Computed values

Hf2VS2Se4 in P-3m1, [0001] axis strained uniaxially by -0.8% by v2-sregTM -> net moment 0.12 μB/atom
TaIr7 in Fm-3m by PET-OMat-S (machine-learned potential) (remark: without LO-TO splitting) -> top optical phonon 195 cm-1
ordered Ge0.4Sn0.6S1.2Se0.8 in P3m1 by rev-vdW-DF2 -> energy of formation -0.33 eV/atom
ZrTiFe2Ir2Ga2 in I-4 by DFT-r2SCAN -> energy of formation -0.43 eV/atom
Pb3Cd3S2Se4 in P-3m1 by DFT-HSE06 -> calculated band gap 0.81 eV
trirutile Ta2VO6, biaxially strained by +2% in the (100) plane by r2SCAN+SOC (remark: not the ground state) -> largest spin moment on one atom 2.471 μB, largest orbital moment on one atom, in size 0.040 μB
UIr2Ge2 in I4/mmm, biaxially strained by +2% in the (001) plane by CHGNet 0.3.0 (machine-learned potential) (remark: not the ground state) -> energy relative to the unstrained cell 3.090 meV/atom, mean in-plane stress, positive in tension 1.004 GPa
Co2Fe5Pd3 in P2/m by DFT-PBEsol -> density of states within about 0.2 eV of the Fermi level 0.802 states/eV per atom, spin polarisation near the Fermi level -60.98 %, largest spin moment on one atom 2.927 μB
bcc Nb, shear strain of +5.4% between the [110] and [001] directions by DFT-HSE06 (remark: doubtful: the k-mesh, or the interpolation on it, may be too coarse) -> energy relative to the unstrained cell -2.072 meV/atom, shear stress -0.611 GPa
ordered Ta3Te1.5S0.5 in Amm2, at 6 GPa by r2SCAN+D3(BJ) -> volume 19.8 Å³/atom
CsPo in Fm-3m by DFT-r2SCAN -> volume 61.0 Å³/atom
RbPuCO5 in P63/mmc by DFT-PBEsol -> elastic constant C44 16.98 GPa, largest spin moment on one atom 2.374 μB, Poisson's ratio (Hill average) 0.211, longitudinal speed of sound in a polycrystal 3.302 km/s, transverse speed of sound in a polycrystal 1.998 km/s, elastic Debye temperature 265.6 K
SrAu3Ni2 in P6/mmm by DFT-r2SCAN (remark: doubtful: the cells may be in different spin or electronic states, so their differences needn't come from the stated change) -> density of states within about 0.2 eV of the Fermi level 0.493 states/eV per atom
TiPtNi2Al4 in R3m by DFT-r2SCAN -> calculated band gap 0.00 eV
AuAsS in Pca21 by rev-vdW-DF2 -> energy of formation -0.12 eV/atom
ZnSiO3 in Amm2 by DFT-r2SCAN (remark: doubtful) -> hole mass (harmonic mean over directions) 1.846 m_e
TiV2C2 in R-3m by BEEF-vdW -> volume 10.7 Å³/atom
Ag2Bi2ZrO4Se2 in I4/mmm, -1.5% biaxial strain in the (001) plane by DFT-PBEsol (remark: doubtful) -> extinction coefficient at 589 nm 0.691
hexagonal LiO in P63/mmc by DFT-HSE06 -> calculated band gap 4.62 eV; vs expt.: optical gap = 3.0 eV (powder, 295 K, UV/Vis diffuse reflectance)
MnCu2TeO6 in R3 by DFT-PBEsol -> volume 10.4 Å³/atom
WS2, sheet, +1% biaxial strain in its plane by PET-OMat-S (machine-learned potential) (remark: without LO-TO splitting) -> top optical phonon 421 cm-1
TiRhCu2 in I4/mmm, uniaxial [100] strain of +3%, laterally clamped by DFT-r2SCAN -> mean distance to the nearest neighbour 2.567 Å, shortest distance from Cu to its first shell of neighbours 2.567 Å, longest distance from Cu to its first shell of neighbours 2.748 Å
ordered AlP0.6As0.4 in C2 by DFT-r2SCAN -> hole mass (harmonic mean over directions) 0.330 m_e, shear modulus (Hill average) 49.38 GPa, Young's modulus (Hill average) 124.1 GPa, Poisson's ratio (Hill average) 0.257, Vickers hardness (empirical estimate) 7.456 GPa
Co7CuNi2 in P3m1 by DFT-PBEsol -> volume 10.5 Å³/atom